Computed values

r²SCAN run on Ag2CuSn (P21/m) finished: lattice constant a = 4.911 Å, lattice constant b = 4.565 Å, lattice constant c = 6.184 Å, density = 9.535 g/cm³, mean distance to the nearest neighbour = 2.754 Å, β of the conventional cell = 90.01 °
r2SCAN+D3(BJ) run on BiSbSeTe2 (Cm) finished: lattice constant a = 20.66 Å, lattice constant b = 4.256 Å, lattice constant c = 7.365 Å, density = 6.879 g/cm³, mean distance to the nearest neighbour = 2.921 Å, β of the conventional cell = 97.62 °
PBE run on BiSbS3, freestanding sheet, +0.8% biaxial strain in its plane (remark: doubtful) finished: ionization potential = 6.07 eV
PBEsol run on ScPb2TaS6 (Fm-3m) (remark: doubtful: the gap is so narrow that the bands may be crossed or inverted) finished: calculated smallest direct gap = 0.126 eV
PBEsol run on HfZrO4 (Pmmn), -3% biaxial strain in the (001) plane finished: longest distance from Hf to its first shell of neighbours = 2.032 Å, strain normal to the (001) plane = 1.542 %
rigid-ion Morse (force field) run on Ba3Ti2SnO9 (Cmmm), -1.2% uniaxial strain along [100] finished: volume = 13.1 Å³ per atom
SevenNet-0 (machine-learned potential) run on Ta2NbN3 (P3) finished: formation energy = -0.96 eV per atom
SevenNet-l3i5 (machine-learned potential) run on AlB5P6 (Cm) finished: shear modulus (Hill average) = 85.23 GPa, Young's modulus (Hill average) = 218.4 GPa, Poisson's ratio (Hill average) = 0.281, Vickers hardness (empirical estimate) = 12.87 GPa, longitudinal speed of sound in a polycrystal = 9.802 km/s, transverse speed of sound in a polycrystal = 5.408 km/s
r2SCAN+rVV10 run on D019 Ti3Ga, -1.5% uniaxial strain along [11-20] finished: energy relative to the unstrained cell = 1.513 meV/atom, uniaxial stress, positive in tension = -2.145 GPa
PBE run on MoGe (P213), +2% biaxial strain in the (001) plane finished: calculated band gap = 0.00 eV
PBEsol run on MgPbZr2O6 (Pmm2) finished: formation energy = -2.70 eV per atom
PBE+D3(BJ) run on Ga5P2As3 (R3m) finished: calculated band gap = 0.86 eV [observed: GaAs0.6P0.4 (alloy, F-43m): band gap = 1.91 eV (300 K)]